DFT results

compound, symmetry, system, functional, remark, result, experiment
ordered VNiGe0.25Si0.75, Pm, -, MACE-MPA-0 (machine-learned potential), without LO-TO splitting, maximum zone-center phonon frequency (no LO-TO splitting) 369 cm⁻¹, -
Ca5 Fe4 N1 O13, Pm, -, PBE+U, -, formation energy per atom -2.25 eV/atom, -
rock-salt sodium fluoride, -, -, DFT-PBE, without LO-TO splitting, maximum zone-center phonon frequency (no LO-TO splitting) 237 cm⁻¹, highest zone-centre phonon 250.5 cm⁻¹
Bi1 S1 Sb1 Te2, R3m, -, GW (G0W0 from PBEsol), -, theoretical E_g (direct) 0.700 eV, -
ordered Sn0.75Ge0.25O2, Immm, applied [010]–[100] shear of +1.5%, DFT-PBE, -, mean nearest-neighbour (NN) spacing 1.988 angstrom; minimum distance from O to its nearest neighbors 1.936 angstrom; distance from oxygen to the furthest atom in its first coordination sphere 2.103 angstrom, -
ZrTa3Nb4N8, P3m1, +1.5% biaxial strain in the (0001) plane, DFT (r2SCAN), -, volume per atom 11.0 Å³/atom, -
LaScO3 (lanthanum scandate), R-3c, at 4 gigapascals, SCAN, -, reciprocal of the direction-averaged inverse hole effective mass 0.857 m0, -
PdSeS, P21/c, -1% uniaxial strain along [001], rev-vdW-DF2, doubtful, energy difference ΔE with respect to the unstrained lattice 0.514 meV per atom, -
Na3InF6 (sodium hexafluoroindate), Fm-3m, at 5 gigapascals, DFT (LDA), -, theoretical E_g (direct) 4.999 eV, -
ordered PbTe0.75Se0.25, Pm-3m, -, DFT-PBEsol, -, volume per atom 32.0 Å³/atom, -
CdZnS2, P-4m2, -, DFT-PBE, -, lattice constant a 4.000 angstrom; c-axis lattice parameter 5.746 angstrom; ρ_calc 4.370 g/cm3; mean nearest-neighbour (NN) spacing 2.422 angstrom; minimum distance from Zn to its nearest neighbors 2.380 angstrom; distance from zinc to the furthest atom in its first coordination sphere 2.380 angstrom, -
MoO2Br2, -, "sheet, +0.5% biaxial strain in its plane", DFT-PBE, -, E_vac − E_CBM 5.48 eV, -
MgO, P4/mmm, -, rev-vdW-DF2, -, electron band mass 0.40 m0, -
PbHfO3, Amm2, "+2.4% biaxial strain in the (100) plane, other dimensions held", DFT (r2SCAN), -, electron band mass 0.36 m0, -
Cd1 In1 O4 Sc1, R3m, -1.5% [0001] uniaxial strain, SevenNet-0 (machine-learned potential), -, energy difference ΔE with respect to the unstrained lattice 1.512 meV per atom; uniaxial stress (tension positive) -2.263 GPa, -
Al3NP2, P3m1, -, DFT-PBE, -, volume per atom 17.2 Å³/atom, -
Hf1 S1 Se1, -, "two-dimensional crystal, in-plane ε_xx = ε_yy = +0.8%", PW91, -, theoretical band-gap energy 0.94 eV, -
GaInO3, Cm, -, PBE0@PBE, -, theoretical band-gap energy 3.40 eV, "GaInO3 (β-Ga2O3 type, C2/m): band gap 3.3 eV (approximate)"
rock-salt germanium monosulfide, -, -, DFT (r2SCAN), -, volume per atom 19.5 Å³/atom, GeS (Pnma): volume 20.48 Å³/atom (diffraction)
ordered WS1.5Te0.5, P-6m2, "ordered, space group P3m1, 15% unlike pairs", PBE+D3(BJ), -, formation energy per atom -0.69 eV/atom, -
S2 Se2 Sn1 Ti1, P3m1, -, B3LYP, "doubtful: the step to a band edge, which was taken from another method's bands, may not hold here", theoretical E_g (direct) 1.421 eV, -
Ti5MoIr6, Pm, -, r²SCAN+D3(BJ)-ATM, -, density of electronic states g(E) within roughly 0.4 eV on either side of the Fermi level 0.640 states/eV per atom, -
Li2 O6 Sn1 Te1, R3, -, DFT-PBE, -, elastic stiffness c33 241.4 GPa; elastic stiffness c44 98.66 GPa; ν_VRH 0.217; isotropic aggregate V_P 6.622 km s⁻¹; transverse elastic wave velocity in the polycrystal 3.979 km s⁻¹; elastic-constant Debye temperature T_D 593.5 K, -
S5 Sb1 Ta1, I4mm, -, r²SCAN+rVV10, -, density of electronic states g(E) within roughly 0.2 eV on either side of the Fermi level 0.413 states/eV per atom, -